Formation energy: calculated and measured

triclinic WO3 (P-1)
- expt.: -843 kJ/mol, or -2.18 eV/atom (formation enthalpy, triclinic)
- calculated, r²SCAN: -2.313 eV/atom
- calculated, GGA-PBEsol: -2.211 eV/atom
- calculated, r²SCAN+U: -2.201 eV/atom

cubic Laves phase ZrCo2
- expt.: -107 kJ/mol, or -0.371 eV/atom (formation enthalpy, 298 K, direct synthesis calorimetry)
- calculated, GGA-PBEsol: -0.366 eV/atom
- calculated, HSE: -0.167 eV/atom
- calculated, r²SCAN: -0.214 eV/atom

SrCl2·6H2O (P321)
- expt.: -2624 kJ/mol for SrCl2H12O6, or -1.295 eV per atom (formation enthalpy)
- expt.: -2623.8 kJ/mol for SrCl2(H2O)6, or -1.2949 eV/atom (formation enthalpy, 298 K)
- expt.: -626.7 kcal/mol for SrCl2(H2O)6, or -1.294 eV/atom (formation enthalpy)
- expt.: -2628.7 kJ/mol for SrCl2(H2O)6, or -1.2974 eV/atom (formation enthalpy, 298.15 K)
- calculated, r²SCAN+rVV10: -1.347 eV/atom

RhSb3 (Im-3)
- expt.: -140 kJ/mol, or -0.35 eV per atom (formation enthalpy, give or take 0.022, by direct synthesis calorimetry)
- calculated, PBE0: -0.598 eV/atom
- calculated, HSE: -0.57 eV/atom
- calculated, r²SCAN: -0.443 eV/atom